{"formula": "Ga8P3As5", "sg": "#3", "xc": "DFT-r2SCAN", "computed bandgap [eV]": 1.44}
{"formula": "Li2TiWO6", "sg": "R3", "xc": "RPBE", "computed bandgap [eV]": 2.90}
{"formula": "Pb3GeO4", "sg": "Cm", "xc": "HSE06@PBE", "computed bandgap [eV]": 2.46}
{"formula": "ReMo3S6Se2", "sg": "#156", "xc": "r²SCAN+rVV10", "computed bandgap [eV]": 0.00}
{"formula": "Ga3Te2S", "sg": "I4/mmm", "case": "at 3 GPa", "xc": "DFT-PBEsol", "computed bandgap [eV]": 0.00}
{"formula": "lutetium(III) fluoride (LuF3)", "sg": "#164", "case": "+4.5% shear strain between [1-100] and [11-20]", "xc": "PBE0@PBE", "computed bandgap [eV]": 10.70}
{"formula": "WZn6O8", "sg": "#225", "case": "at 4 GPa", "xc": "LDA (VWN)", "computed bandgap [eV]": 0.00}
{"formula": "tungsten(IV) telluride (WTe2)", "case": "free-standing 2D crystal, -1.5% uniaxial strain along a shortest lattice vector", "xc": "HSE06@PBE", "remark": "doubtful: the step to a band edge, which was taken from another method's bands, may not hold here", "computed bandgap [eV]": 1.68}
{"formula": "Al3Ga4N4As3", "sg": "#8", "xc": "PBE+D4", "computed bandgap [eV]": 0.00}
{"formula": "Zr2TiVSi4", "sg": "Pmm2", "xc": "optB88-vdW", "computed bandgap [eV]": 0.00}
{"formula": "alpha-cristobalite silicon(IV) oxide", "case": "+1.2% biaxial strain in the (001) plane", "xc": "HSEsol", "computed bandgap [eV]": 7.31, "measured": "unstrained SiO2 (amorphous): band gap = 8.9 eV (approximate)"}
{"formula": "MgZn3Te4", "sg": "Amm2", "xc": "DFT-HSE06", "computed bandgap [eV]": 2.15, "measured": "MgZn3Te4 (alloy, F-43m): band gap = 2.4 eV (UV-vis-NIR transmittance)"}
{"formula": "Sn2S3Se", "sg": "#156", "case": "+0.75% biaxial strain in the (0001) plane", "xc": "HSE06@PBE", "computed bandgap [eV]": 1.25}
{"formula": "SrLi4Se2I2", "sg": "#123", "xc": "HSEsol", "computed bandgap [eV]": 2.97}
{"formula": "Sn3HfS8", "sg": "#166", "xc": "mBJ", "computed bandgap [eV]": 1.55}
{"formula": "SiGe5N8", "sg": "#82", "case": "+1% biaxial strain in the (001) plane", "xc": "HSE06@PBE", "computed bandgap [eV]": 3.26}
{"formula": "NbFeTe3", "sg": "#11", "case": "spins ferromagnetic", "xc": "vdW-DF-cx", "computed bandgap [eV]": 0.00}
{"formula": "GeSi2", "sg": "#44", "xc": "GW (G0W0@PBE)", "computed bandgap [eV]": 1.01}
{"formula": "Mg6BSi2", "sg": "P-62m", "case": "on the lattice of Ti6BSi2", "xc": "DFT-PBEsol", "computed bandgap [eV]": 0.00}
{"formula": "germanium(II) fluoride (GeF2)", "sg": "#19", "case": "-1% biaxial strain in the (100) plane", "xc": "HSE06@PBE", "computed bandgap [eV]": 5.18}
{"formula": "AgAlW2O8", "sg": "P2/c", "xc": "DFT-PBEsol", "computed bandgap [eV]": 2.00}
{"formula": "zinc-blende gallium monophosphide", "sg": "#216", "xc": "GW (G0W0@LDA)", "computed bandgap [eV]": 2.31, "measured": "band gap = 2.24 eV (sphalerite, 298 K)"}
{"formula": "AgCl", "sg": "P63mc", "xc": "DFT-PBEsol", "computed bandgap [eV]": 1.05, "measured": "AgCl (Fm-3m): band gap = 3.3 eV (approximate)"}
{"formula": "Ge5STe4", "sg": "#8", "case": "-1.2% biaxial strain in the (001) plane", "xc": "DFT-PBEsol", "computed bandgap [eV]": 0.26}